As measured, BP (F-43m) has a refractive index of 3.1 (zincblende, visible range).
Task: estimate the revPBE result for cubic boron monophosphide (remark: of the electrons alone, at long wavelengths).
Answer: refractive index 3.03 and birefringence magnitude 0.000

As measured, ScF3 (Pm-3m) has a bulk modulus of 61 GPa (290 K, neutron powder diffraction).
Task: estimate the RPBE result for scandium(III) fluoride in Pm-3m.
Answer: K0 82 GPa

As measured, Rb2S (Fm-3m) has a formation enthalpy of -362 kJ/mol (298 K, thermochemical tables).
Task: estimate the optB86b-vdW result for cubic dirubidium sulfide.
Answer: formation energy from the elements -1.11 eV/atom

Measurements on GaS (P63/mmc) find a volume of 21.57 Å³/atom (diffraction).
Task: estimate the HSE06 result for β-gallium monosulfide.
Answer: average volume per atom 24.0 A^3/atom

In the lab, Sr2MgSi2O7 (P-421m) shows a volume of 13.81 Å³/atom (293 K, diffraction).
Task: estimate the rVV10 result for Sr-åkermanite (distrontium magnesium disilicate) in P-421m.
Answer: average volume per atom 14.1 A^3/atom

Task: estimate the PBEsol result for β-trigermanium tetranitride in P63/m.
Answer: average volume per atom 12.4 A^3/atom

In experiments on BaSe (Fm-3m), the band gap is 3.42 eV (NaCl type, single crystal, 2 K, indirect, X conduction band to Gamma valence band).
Q: What does r2SCAN0 give for rock-salt barium monoselenide (geometry optimized at the r²SCAN+rVV10 level)?
A: The calculated band gap is 3.71 eV.

Experiment gives BeSe (F-43m) a band gap of 4.3 eV (adamantine, 300 K).
Task: estimate the rev-vdW-DF2 result for B3 beryllium selenide.
Answer: calculated band gap 2.62 eV

Experimentally, ThSi (Pnma) has a formation enthalpy of -126 kJ/mol (298 K).
Q: What does optB86b-vdW give for FeB-type thorium monosilicide?
A: The formation energy from the elements is -0.70 eV/atom.

When GeS2 (P21/c) is measured, the volume is 25.78 Å³/atom (diffraction).
Task: estimate the r2SCAN-L result for β-GeS2 in P21/c.
Answer: average volume per atom 27.7 A^3/atom

Experimentally, CaO (Fm-3m) has a band gap of 7.0 eV.
Q: What does HSE06 with spin-orbit coupling give for rock-salt CaO in Fm-3m (on the r2SCAN structure)?
A: The calculated band gap is 5.30 eV.

Experimentally, GeI2 (P-3m1) has a band gap of 2.59 eV (optical measurement).
Task: estimate the r2SCAN0 result for CdI2-type germanium(II) iodide (geometry optimized at the r²SCAN+rVV10 level).
Answer: calculated band gap 3.40 eV

Q: What does PBE+D3 give for vanadium oxymonochloride in Pmmn (remark: in its own antiferromagnetic order)?
A: The net magnetization is 0.00 μ_B/atom.

Measurements on K2SO4 (Pnma) find a formation enthalpy of -1437.8 kJ/mol (arcanite, 298 K).
Task: estimate the optB86b-vdW result for arcanite (dipotassium sulfate).
Answer: formation energy from the elements -2.01 eV/atom

As measured, MgTiO3 (R-3) has a band gap of 3.7 eV (geikielite).
Task: estimate the BLYP result for geikielite (MgTiO3) in R-3.
Answer: calculated band gap 3.51 eV

Experiment gives TiS3 (P21/m) a = 4.968, b = 3.401, c = 8.81 Å (295 K, powder X-ray diffraction, on the paper's own axes).
Task: estimate the MS2 result for titanium trisulphide in P21/m.
Answer: a 5.020 Å, unit cell dimension b 3.406 Å, unit-cell parameter c 9.154 Å and β 97.29 degrees